DFT results

According to r2SCAN meta-GGA, cubic PdGa₂F₆ in Fm3̄m, no. 225 has a V/N of 15.3 A^3/atom.

According to SevenNet-l3i5 (machine-learned potential), monoclinic Cs₃RbAu₂P₂ in Pm, no. 6 has a V/N of 36.1 A^3/atom.

According to r2SCAN meta-GGA, tetragonal Mo₂NbRu₂Cu in P4mm, no. 99 has a V/N of 14.7 A^3/atom.

According to r2SCAN+D3(BJ), monoclinic HgIn₂Te₂Se₂ in P2, no. 3 has a V/N of 32.2 A^3/atom.

At the HSE06 hybrid DFT level, cubic CuAgP in F4̄3m, no. 216 shows a V/N of 16.3 A^3/atom.

According to HSE06 hybrid DFT, tetragonal La₅YAu₄Hg₂ in I4mm, no. 107 has a V/N of 27.4 A^3/atom.

According to r2SCAN meta-GGA, CsH2As in Amm2 has a V/N of 24.0 A^3/atom.

According to N12, hexagonal Sc₂AlO in P6₃/mmc, no. 194 has a V/N of 15.3 A^3/atom.

At the PBEsol+SOC level, trigonal Ge₃Si in P3̄m1, no. 164 shows a V/N of 22.2 A^3/atom.

At the PET-MAD-S 1.6 (machine-learned potential) level, trigonal barium zinc oxysulfide in P3m1, no. 156 shows a V/N of 21.3 A^3/atom. Experimentally, BaZnOS (Cmcm) has a volume of 19.47 Å³/atom (240 K, diffraction).

At the r2SCAN meta-GGA level, hexagonal KLuO₂ in P6₃/mmc, no. 194 shows a V/N of 15.2 A^3/atom.

According to DFT-LDA, hexagonal Y₄InAl in P6̄m2, no. 187 has a V/N of 25.6 A^3/atom.

At the r2SCAN+rVV10 level, rhombohedral SnSb₂S₂Te₂ in R3m, no. 160 (+0.8% uniaxial strain parallel to [11̄00]) shows a V/N of 28.3 A^3/atom.

According to optB88-vdW, cubic zinc monoselenide (at 2 GPa) has a V/N of 23.1 A^3/atom. Measurements on ZnSe (F-43m) at ambient pressure find a volume of 22.55 Å³/atom (diffraction).

According to PET-MAD-S 1.6 (machine-learned potential), tetragonal Al₂SnSe in I4̄2d, no. 122 (ε_biax = +1% in the (110) plane) has a V/N of 27.1 A^3/atom.

At the HSE06 hybrid DFT level, cubic Sr₃GeO₅ in P4̄3m, no. 215 (at 10 GPa) shows a V/N of 15.2 A^3/atom.

At the DFT-LDA level, tetragonal TaPt in P4/nmm, no. 129 shows a V/N of 16.1 A^3/atom.

At the DFT (PBEsol) level, monoclinic PdAlTe₄ in C2/m, no. 12 (ε_biax = -0.8% in the (001) plane) shows a V/N of 24.8 A^3/atom.

According to r2SCAN meta-GGA, tetragonal Rh₄Cu in I4/m, no. 87 has a V/N of 13.4 A^3/atom.

At the HSE06 hybrid DFT level, rhombohedral Y₂Sc₃In₂N₇ in R3m, no. 160 (ε_biax = -1.5% in the (0001) plane) shows a V/N of 12.3 A^3/atom.

According to DFT (PBEsol), monoclinic SrSF₆ in C2, no. 5 has a V/N of 14.7 A^3/atom.

At the HSEsol+SOC level, monoclinic Mg₂AsP₃ in C2, no. 5 shows a V/N of 21.6 A^3/atom.

According to DFT (PBEsol), monoclinic Sc₂InAlN₄ in Pm, no. 6 (-2% uniaxial strain parallel to [010]) has a V/N of 13.3 A^3/atom.

According to DFT-LDA, SrYPtGa in Amm2 has a V/N of 24.1 A^3/atom.

According to HSE06+D3(BJ), rhombohedral HfZrSnSe₆ in R3, no. 146 has a V/N of 24.4 A^3/atom.

According to HSE06 hybrid DFT, CaF2-type PtGa₂ (-1% uniaxial strain parallel to [001]) has a V/N of 17.5 A^3/atom. Experimentally, unstrained PtGa2 (Fm-3m) has a volume of 17.21 Å³/atom (diffraction).

According to HSE06+D3(BJ), 3R-niobium(IV) selenide in R3m, no. 160 (-1.5% uniaxial strain parallel to [112̄0]) has a V/N of 20.0 A^3/atom. Experiment gives unstrained NbSe2 (R3m) a volume of 21.62 Å³/atom (diffraction).

According to PET-OMat-S (machine-learned potential), tetragonal Al₃P₂As in I4̄m2, no. 119 (ε_biax = +1.5% in the (001) plane) has a V/N of 22.0 A^3/atom.

At the r2SCAN+rVV10 level, ZrCdCu in P-6m2 shows a V/N of 17.6 A^3/atom.

According to SCAN+rVV10, tetragonal LaAuAs in I4₁md, no. 109 has a V/N of 23.4 A^3/atom.

At the HSE06 hybrid DFT level, tetragonal Y₂BiO₂ in I4/mmm, no. 139 (ε_biax = -2.4% in the (100) plane) shows a V/N of 19.5 A^3/atom.

According to DFT (PBEsol), orthorhombic Al₄GeSnO₁₀ in Amm2, no. 38 has a V/N of 10.5 A^3/atom.